Computed values

ScN [F-43m], same cell size and shape as GaN
functional: DFT (PBE)
theoretical direct gap E_g,dir: 2.357 eV
lab value: unstrained ScN (rock-salt, Fm-3m): smallest direct gap = 2.1 eV

GaAlN2 [P3m1], +2% uniaxial strain along [0001]
functional: SevenNet-l3i5+D3(BJ) (machine-learned potential)
mean atomic volume: 11.1 Å³ per atom

BAlAs2 [P3m1]
functional: DFT (PBE)
C33: 230.3 GPa
C44: 46.50 GPa
Poisson's ratio from the Hill-averaged bulk and shear moduli: 0.220
empirically predicted hardness H_V: 8.737 GPa
longitudinal acoustic velocity (polycrystalline average): 6.209 km s⁻¹
shear sound speed (polycrystalline): 3.722 km s⁻¹

BNbSi2 [R3m], at 8 GPa
functional: DFT (PBE)
theoretical electronic band gap: 0.00 eV

ordered InSe0.75S0.25 [P3m1]
functional: PBE+D3(BJ)
orientationally averaged effective hole mass (harmonic average): 0.130 m_0
VRH shear modulus G: 15.06 GPa
VRH Young's modulus: 38.28 GPa
C11: 64.95 GPa
C12: 22.81 GPa

In2Ga4As5Sb [P3m1], +2% uniaxial strain along [11-20], other dimensions held
functional: hybrid DFT (HSE06)
remark: doubtful: the step to a band edge, which was taken from another method's bands, may not hold here
theoretical electronic band gap: 0.00 eV

cubic perovskite BaRuO3 [Pm-3m], at a pressure of 4 GPa
functional: PET-OMat-S (machine-learned potential)
mean atomic volume: 13.0 Å³ per atom
lab value: BaRuO3 (R-3m) at ambient pressure: volume = 13.78 Å³/atom (diffraction)

CrNb2N3 [I4/mmm]
functional: DFT (PBEsol)
remark: not the ground state
average DOS within approximately ±0.2 eV of the Fermi level: 0.492 states/eV per atom
spin polarization ratio near the Fermi energy: 24.38 %
highest spin moment of any atom: 2.305 μB

KRbCo2O3 [R-3m]
functional: CHGNet 0.3.0 (machine-learned potential)
remark: not the ground state; without LO-TO splitting
highest Γ-point phonon frequency: 956 cm-1

KCuH2O2 [C2]
functional: DFT (r2SCAN)
m_e*: 0.86 m_0

K2SeO [P63mc]
functional: DFT (PBE)
formation energy: -0.99 eV atom⁻¹

AuBe [Pm-3m]
functional: PET-MAD-S 1.6 (machine-learned potential)
incompressibility: 139 GPa

C40 TaSi2 [P6222]
functional: DFT (PBEsol)
formation energy: -0.58 eV atom⁻¹
lab value: formation enthalpy = -28 kcal/mol, or -0.405 eV/atom (approximate value)

Sr2TiSnO6 [P4mm], +2.25% isotropic strain within the (001) plane
functional: DFT (LDA)
theoretical direct gap E_g,dir: 3.135 eV

SnReTe4 [P-6m2]
functional: DFT (PBEsol)
average DOS within approximately ±0.2 eV of the Fermi level: 0.680 states/eV per atom

CrIr3Si4 [R3]
functional: PET-OMat-S (machine-learned potential)
incompressibility: 133 GPa

AlBAsSb [R3m]
functional: DFT (PBE)
C13: 32.20 GPa
C33: 179.9 GPa
C44: 43.63 GPa
Poisson's ratio from the Hill-averaged bulk and shear moduli: 0.219
empirically predicted hardness H_V: 8.001 GPa
longitudinal acoustic velocity (polycrystalline average): 5.660 km s⁻¹

Ag2CuSb [Pmn21]
functional: DFT (PBEsol)
formation energy: 0.08 eV atom⁻¹

CeAsP [P4/nmm]
functional: MACE-MPA-0 (machine-learned potential)
formation energy: -1.04 eV atom⁻¹

VSnSe4 [P2/m]
functional: PBE+D3(BJ)
average DOS within approximately ±0.2 eV of the Fermi level: 0.558 states/eV per atom
spin polarization ratio near the Fermi energy: 48.06 %
highest spin moment of any atom: 0.931 μB

AgHF2 [R-3m], at a pressure of 4 GPa
functional: GW (G0W0@PBE)
theoretical direct gap E_g,dir: 3.933 eV

TiGeO4 [Cmmm], at a pressure of 5 GPa
functional: DFT (PBE)
mean atomic volume: 10.1 Å³ per atom

alpha-NiS, uniaxial [1-100] strain of +2%, laterally clamped
functional: DFT (PBE)
average DOS within approximately ±0.2 eV of the Fermi level: 0.640 states/eV per atom
Fermi-surface average of v_F: 3.429 10⁵ m/s

ordered In0.8Al0.2As [R3m]
functional: MACE-MPA-0 (machine-learned potential)
VRH shear modulus G: 22.01 GPa
VRH Young's modulus: 58.23 GPa
C11: 91.14 GPa
C12: 39.64 GPa
C13: 32.81 GPa
C33: 99.51 GPa

V3Nb2C5 [I4/mmm]
functional: DFT (PBE)
mean atomic volume: 10.0 Å³ per atom

SnGe2Si3N8 [Pm], uniaxial [100] strain of -3%, laterally clamped
functional: HSE06@PBE
theoretical electronic band gap: 4.12 eV

zinc-blende CdTe, +2% isotropic strain within the (111) plane
functional: DFT (PBEsol)
unit-cell edge length a: 6.522 Å
density: 5.750 g/cc
mean nearest-neighbour (NN) spacing: 2.809 Å
min. Te–1NN distance: 2.809 Å
longest Te–neighbour distance in the first coordination sphere: 2.830 Å
out-of-plane strain normal to (111): -1.613 %
lab value: unstrained CdTe (cubic, F-43m): density = 5.86 g/cm³; unstrained CdTe (zinc blende, F-43m): a = 6.482 Å

GaBC [P-6m2]
functional: DFT (PBE)
formation energy: 0.24 eV atom⁻¹

ordered W0.5Mo0.5O3 [Amm2], -1% isotropic strain within the (001) plane
functional: DFT (r2SCAN)
lowest zone-center optical phonon frequency (negative if imaginary): 81.41 cm-1

Zr2GeSiS2 [P-4m2]
functional: PET-OMat-S (machine-learned potential)
C44: 80.63 GPa
Poisson's ratio from the Hill-averaged bulk and shear moduli: 0.214
longitudinal acoustic velocity (polycrystalline average): 6.515 km s⁻¹
shear sound speed (polycrystalline): 3.929 km s⁻¹
θ_D from the mean sound velocity: 498.1 K

CoAl [P-6m2]
functional: DFT (PBEsol)
formation energy: -0.31 eV atom⁻¹
lab value: CoAl (ξ): formation enthalpy = -110 kJ/mol

Nb4C3Si MAX phase
functional: DFT (PBEsol)
lowest zone-center optical phonon frequency (negative if imaginary): 65.39 cm-1